Simulation summary

ordered Hf0.5Zr0.5O2 (P-4m2), biaxially strained by -1.2% in the (001) plane | BLYP | strain energy per atom 5.882 meV atom⁻¹ | average in-plane normal stress (+ tensile, − compressive) -6.415 GPa
Mn2AlB2 MAB phase, ε_[100] = +0.5%, uniaxial | GGA-PBE | near-Fermi-level density of states (DOS, window half-width ≈ 0.2 eV) 0.509 states/eV per atom | spin polarisation of the electronic states near the Fermi level 29.10 % | largest local spin magnetic moment μ_spin 0.405 μB | strain energy per atom 0.219 meV atom⁻¹ | uniaxial tensile stress (negative in compression) 1.758 GPa [experiment: unstrained Mn2AlB2 (Cmmm): ordered moment 0.71 μB (for Mn, 1.6 K, neutron powder diffraction)]
scandium lead sulfide (Sc2PbS4) (Pnma), ε_[001] = +2%, uniaxial | mBJ | theoretical smallest direct gap 2.382 eV
cubic antiperovskite Na3OCl, biaxially strained by -2% in the (001) plane | LDA (remark: doubtful) | lowest zone-centre optic mode frequency (negative when imaginary) 66.54 cm-1
titanium niobium nitride (Ti6NbN7) (R-3m), pressure: 3 GPa | GGA-PBE | cell volume per atom 9.7 Å³ per atom
lanthanum scandium aluminum oxide (La2ScAlO6) (P4/mmm) | GGA-PBE | theoretical band-gap energy 2.93 eV
corderoite (Hg3S2Cl2) | HSE06@PBE | theoretical band-gap energy 3.00 eV [experiment: band gap 2.56 eV (indirect)]
potassium lanthanum tin oxide (KLaSn2O6) (P4/mmm), pressure: 10 GPa | MACE-MPA-0 (machine-learned potential) | cell volume per atom 13.0 Å³ per atom